Task: estimate the DFT (r2SCAN) result for CuAg2NTe4 [No. 112].
Answer: density 6.566 g/cm³, mean distance to the nearest neighbour 2.415 Å, lattice constant a 6.305 Å and lattice constant c 10.23 Å

Task: estimate the DFT (PBEsol) result for Fe3InSn2 intermetallic [No. 191] (remark: not the ground state).
Answer: density 8.383 g/cm³, mean distance to the nearest neighbour 2.626 Å, lattice constant a 5.235 Å, lattice constant c 4.337 Å and mean distance from the In site to its 6 nearest neighbours 2.618 Å

Experiment gives PbZrO3 (Pm-3m) a density of 7.9826 g/cm³ (cubic perovskite, 520 K, X-ray density from lattice constant) and a = 4.16 Å (cubic perovskite, paraelectric, 523 K).
Q: What does DFT (r2SCAN) give for cubic PbZrO3 [Pm-3m]?
A: The density is 7.982 g/cm³, the mean distance to the nearest neighbour is 2.253 Å, the lattice constant a is 4.161 Å and the mean distance from the Zr site to its 6 nearest neighbours is 2.081 Å.

Q: What does r2SCAN+D3(BJ) give for the tantalum tin telluride TaSn3Te8 [No. 164]?
A: The density is 6.869 g/cm³, the mean distance to the nearest neighbour is 2.908 Å, the lattice constant a is 4.017 Å, the lattice constant c is 26.95 Å and the mean distance from the Te site to its 3 nearest neighbours is 2.908 Å.

Q: What does DFT (r2SCAN) give for Al5N3PBi [No. 160]?
A: The density is 4.448 g/cm³, the mean distance to the nearest neighbour is 2.077 Å, the lattice constant a is 3.195 Å, the lattice constant c is 52.82 Å and the mean distance from the Bi site to its 4 nearest neighbours is 3.096 Å.

In experiments on HfCo3B2 (P6/mmm), a = 4.84, c = 3.036 Å (diffraction).
Task: estimate the DFT (r2SCAN) result for the hafnium cobalt boride HfCo3B2 [No. 191].
Answer: density 10.40 g/cm³, mean distance to the nearest neighbour 2.169 Å, lattice constant a 4.793 Å, lattice constant c 3.024 Å and mean distance from the Hf site to its 20 nearest neighbours 2.833 Å

Q: What does DFT (r2SCAN) give for AuHg5 intermetallic [No. 11]?
A: The density is 13.68 g/cm³, the mean distance to the nearest neighbour is 2.871 Å, the lattice constant a is 4.014 Å, the lattice constant b is 8.425 Å, the lattice constant c is 8.614 Å and the β of the conventional cell is 91.19 °.

Task: estimate the hybrid DFT (HSE06) result for CdGePAs [No. 1].
Answer: density 5.066 g/cm³, mean distance to the nearest neighbour 2.420 Å, lattice constant a 6.895 Å, lattice constant b 6.937 Å and lattice constant c 8.304 Å

Task: estimate the DFT (r2SCAN) result for the calcium scandium manganese germanide CaScMn2Ge2 [No. 164].
Answer: density 4.805 g/cm³, mean distance to the nearest neighbour 2.719 Å, lattice constant a 4.414 Å, lattice constant c 6.967 Å and mean distance from the Mn site to its 3 nearest neighbours 2.558 Å

Q: What does DFT (r2SCAN) give for the zinc aluminum carbide ZnAl2C [No. 166]?
A: The density is 3.729 g/cm³, the mean distance to the nearest neighbour is 2.172 Å, the lattice constant a is 3.087 Å, the lattice constant c is 21.26 Å and the mean distance from the Zn site to its 2 nearest neighbours is 2.517 Å.

Task: estimate the DFT (r2SCAN) result for Ca8Te3SeCl8 [No. 12].
Answer: density 3.124 g/cm³, mean distance to the nearest neighbour 2.823 Å, lattice constant a 13.14 Å, lattice constant b 12.41 Å, lattice constant c 7.188 Å and β of the conventional cell 104.8 °

Q: What does r2SCAN+rVV10 give for Ga2B2N3P [No. 156]?
A: The density is 3.976 g/cm³, the mean distance to the nearest neighbour is 1.823 Å, the lattice constant a is 2.584 Å, the lattice constant c is 16.91 Å and the mean distance from the P site to its 3 nearest neighbours is 1.724 Å.

Q: What does DFT (r2SCAN) give for In3CuNiPdY3 [No. 174]?
A: The density is 7.425 g/cm³, the mean distance to the nearest neighbour is 2.821 Å, the lattice constant a is 7.575 Å, the lattice constant c is 3.779 Å and the mean distance from the In site to its 12 nearest neighbours is 3.108 Å.

Q: What does DFT (r2SCAN) give for the indium molybdenum nitride InMoN2 [No. 166]?
A: The density is 7.511 g/cm³, the mean distance to the nearest neighbour is 2.264 Å, the lattice constant a is 2.992 Å, the lattice constant c is 20.43 Å and the mean distance from the In site to its 6 nearest neighbours is 2.849 Å.

Q: What does r2SCAN+rVV10 give for HfMoS2Te2 [P-6m2]?
A: The density is 7.342 g/cm³, the mean distance to the nearest neighbour is 2.680 Å, the lattice constant a is 3.320 Å, the lattice constant c is 14.07 Å and the mean distance from the Hf site to its 6 nearest neighbours is 2.919 Å.

Q: What does DFT (r2SCAN) give for V2Mn3CoSn2 intermetallic [No. 160]?
A: The density is 8.896 g/cm³, the mean distance to the nearest neighbour is 2.540 Å, the lattice constant a is 4.205 Å, the lattice constant c is 20.59 Å and the mean distance from the Sn site to its 8 nearest neighbours is 2.575 Å.

Task: estimate the r2SCAN+D3(BJ) result for the tungsten telluride W4Te3 [No. 166].
Answer: density 13.43 g/cm³, mean distance to the nearest neighbour 2.695 Å, lattice constant a 3.230 Å, lattice constant c 91.81 Å and mean distance from the W site to its first shell of neighbours 2.715 Å

Task: estimate the DFT (r2SCAN) result for Zr2Si3C2Ge3 [No. 160].
Answer: density 4.658 g/cm³, mean distance to the nearest neighbour 2.182 Å, lattice constant a 3.466 Å, lattice constant c 52.28 Å and mean distance from the Zr site to its first shell of neighbours 2.571 Å

Task: estimate the DFT (r2SCAN) result for ordered Cs2.5K0.5Sb [No. 187].
Answer: density 3.653 g/cm³, mean distance to the nearest neighbour 3.836 Å, lattice constant a 6.469 Å, lattice constant c 11.88 Å and mean distance from the Sb site to its 11 nearest neighbours 4.043 Å

Task: estimate the hybrid DFT (HSE06) result for Pb4ZnS4Se [No. 160].
Answer: density 7.223 g/cm³, mean distance to the nearest neighbour 2.788 Å, lattice constant a 4.111 Å, lattice constant c 51.90 Å and mean distance from the Zn site to its 6 nearest neighbours 2.756 Å

Task: estimate the DFT (r2SCAN) result for Pt2Co5Ni3 intermetallic [No. 156].
Answer: density 12.01 g/cm³, mean distance to the nearest neighbour 2.473 Å, lattice constant a 2.589 Å, lattice constant c 20.50 Å and mean distance from the Pt site to its 12 nearest neighbours 2.630 Å

Q: What does DFT (r2SCAN) give for calcium hafnate (CaHfO3) [No. 194]?
A: The density is 6.330 g/cm³, the mean distance to the nearest neighbour is 2.123 Å, the lattice constant a is 5.775 Å, the lattice constant c is 14.53 Å and the mean distance from the Ca site to its first shell of neighbours is 2.808 Å.

Task: estimate the DFT (PBEsol) result for SrYF5 [P4/mmm].
Answer: density 5.028 g/cm³, mean distance to the nearest neighbour 2.377 Å, lattice constant a 3.777 Å, lattice constant c 6.287 Å and mean distance from the Y site to its 8 nearest neighbours 2.260 Å

In the lab, SiSeS (phase not stated) shows a density of 2.63 g/cm³ (orthorhombic, shock-synthesised).
Task: estimate the rev-vdW-DF2 result for SiSeS [No. 115].
Answer: density 3.403 g/cm³, mean distance to the nearest neighbour 2.244 Å, lattice constant a 3.478 Å, lattice constant c 11.22 Å and mean distance from the Si site to its 4 nearest neighbours 2.244 Å